First-principles data

1. Ta2O5 (Pmm2): HSE06@PBE calculated smallest valence-to-conduction band gap at the same k-point 4.466 eV [observed: Ta2O5 (Amm2): band gap = 4.0 eV (powder, diffuse reflectance)]
2. InB7N8 (Cmm2): LDA calculated smallest valence-to-conduction band gap at the same k-point 2.746 eV